Computed values

Al3LiSb2Si [P3m1, no. 156] was studied in a fit to the RPA's screening (on r²SCAN's bands), where its range-separation parameter equals 1.14 Å⁻¹.
Within DFT-r2SCAN, ZnBeTe2 [I-42d] (temperature: 300) is found to have a c-axis lattice thermal conductivity at 300 K from the Boltzmann transport equation with r2SCAN of 15.13 W m⁻¹ K⁻¹.
Co4Be3Si [Im-3m] (spin-orbit: if heavy) was studied in phonons alone in r²SCAN, at 300 K, where its phonon-limited electrical resistivity at 300 K equals 4.00 μΩ·cm and its r2SCAN electron mean free path at 300 K, including any spin-orbit correction equals 24.4 nm.
Al2La2O7Ra [I4/mmm, no. 139] was studied in DFT-HSE06, where its formation energy per atom equals -3.2 eV/atom.
Within DFT-HSE06, lanthanum oxytelluride (La2O2Te) [P-3m1, no. 164] is found to have a calculated smallest direct band-gap energy E_g,dir of 2.17 eV and a calculated E_g (with SOC) of 1.76 eV.
HfN3Sc3 [I-43m, no. 217] was studied in DFT-r2SCAN, where its shear modulus G equals 118 GPa and its Young's modulus equals 286 GPa.
Within r²SCAN+rVV10, Al2N4OSiW [P3m1, no. 156] (temperature: 300) is found to have a four-phonon contribution to the total scattering rate of heat-carrying phonons at 300 K (BTE, r2SCAN) of 1.6 % and a MFP below which phonons contribute 50% of κ_lat at 300 K (r²SCAN, BTE) of 155.6 nm.
Cs3SrSiS4I [C2/c] was studied in DFT-r2SCAN, where its D_calc equals 3.58 g/cm³, its energy above the convex hull of competing phases equals 22 meV per atom and its energy of cohesion equals 3.79 eV/atom.
GaRbTe2 [C2/c, no. 15] was studied in r²SCAN+rVV10, where its D_calc equals 4.55 g/cm³, its energy above the convex hull of competing phases equals 38 meV per atom and its energy of cohesion equals 3.03 eV/atom.
The (21-30) surface of SiW [P-6m2, no. 187] was studied in DFT-r2SCAN, where its surface energy γ equals 2.6 J/m^2.
Within r²SCAN+rVV10, CsFHfO2 [P4/mmm, no. 123] is found to have a net spin moment of 0.0 μB/atom.
Within DFT-r2SCAN, the (010) surface of CaLi3O5Sb [P-1, no. 2] is found to have a surface energy γ of 0.8 J/m^2.
Within Boltzmann equation in r²SCAN+rVV10, As2CaO6 [P-31m, no. 162] (temperature: 300) is found to have a direction-averaged lattice thermal conductivity κ_L at 300 K from dispersion-corrected r2SCAN of 18.4 W m⁻¹ K⁻¹, a minimum over directions of the lattice thermal conductivity κ_l at 300 K from r2SCAN Boltzmann transport of 8.85 W m⁻¹ K⁻¹, a lattice thermal conductivity anisotropy ratio κ_max/κ_min at 300 K (BTE, r2SCAN) of 2.62, an average relative linewidth ⟨Γ/ω⟩ at 300 K from the r2SCAN phonon Boltzmann equation of 0.84 % and an off-diagonal fraction κ_OD/κ_L at 300 K (BTE, r2SCAN) of 1.73 %.
The (0001) surface of AsCsO8TiW [P3, no. 143] was studied in DFT-r2SCAN (remark: may be polar), where its surface energy γ equals 0.7 J/m^2.
Within r²SCAN, quasi-harmonic to first order, N6YZr4 [Cmcm, no. 63] is found to have a direction-averaged linear expansion coefficient α_L(300 K) computed with the r2SCAN functional of 6.7 ppm/K, a linear thermal expansivity α averaged from 300 K to 1000 K using the r2SCAN meta-GGA of 7.8 ppm/K, a Grüneisen γ (300 K, r²SCAN) of 1.68 and a r2SCAN thermal pressure coefficient at 300 K of 4.22 MPa/K.
Within DFT-r2SCAN, Si5Se6S4 [I-4] is found to have a shear modulus G of 7 GPa and a Young's modulus of 17 GPa.
C2PtRb2 [P4122, no. 91] was studied in DFT-r2SCAN, where its cell volume per atom equals 26 Å³/atom. As measured, C2PtRb2 (P-3m1) has a volume of 26.08 Å³/atom (diffraction).
Within DFT-r2SCAN, Mo5P4Si [P-6m2, no. 187] is found to have a shear modulus G of 138 GPa and a Young's modulus of 345 GPa.
Within DFT-HSE06, ordered Ga0.5Al0.5As [P3m1, no. 156] is found to have a calculated smallest direct band-gap energy E_g,dir of 1.61 eV and a calculated E_g (with SOC) of 1.49 eV.
The (321) surface of In4Bi3 [I-43d] was studied in r²SCAN+rVV10, where its surface energy γ equals 0.5 J/m^2.
The (20-23) surface of Cu2MgSn [P63/mmc, no. 194] was studied in DFT-r2SCAN, where its surface energy γ equals 0.8 J/m^2.
La4Si3 [I-43d] (temperature: 600, bands: hse06, doping: 19) was studied in Boltzmann transport at a constant relaxation time (r²SCAN's bands fitted to HSE06's, with spin-orbit coupling), where its CRTA Seebeck coefficient α at 600 K for 10¹⁹ cm⁻³ electron doping equals 0.0 uV/K, its electron conductivity effective mass at 600 K and a carrier concentration of 10¹⁹ cm⁻³ equals 0.46 mₑ, its N_v*K* (n-type, 10¹⁹ cm⁻³, 600 K) equals 2.8, its Seebeck coefficient at 600 K and a hole concentration of 10¹⁹ cm⁻³ in the constant relaxation time approximation equals 22 uV/K, its conductivity effective mass m*_c for 10¹⁹ cm⁻³ p-type doping at 600 K equals 0.19 mₑ and its p-type complexity factor N_v*K* at 600 K and p = 10¹⁹ cm⁻³ equals 1.8.
Within Boltzmann equation in r²SCAN+U, Na3AgCu4O8 [Pmm2] is found to have a coherence fraction κ_C/κ_L at 300 K (r2SCAN+U, BTE) of 18.00 %, a lattice thermal conductivity anisotropy κ_max/κ_min at 300 K (r2SCAN+U) of 5.4, a smallest principal value of the r2SCAN+U lattice thermal conductivity tensor at 300 K of 1.38 W m⁻¹ K⁻¹, a mean relative phonon linewidth at 300 K (r2SCAN+U) of 4.2 % and an average lattice thermal conductivity at 300 K from the Boltzmann transport equation with r2SCAN+U of 3.52 W m⁻¹ K⁻¹.
Within DFT-r2SCAN, LiCaAg2SnBi [P-4m2] is found to have a color coordinate difference a* − b* of 30.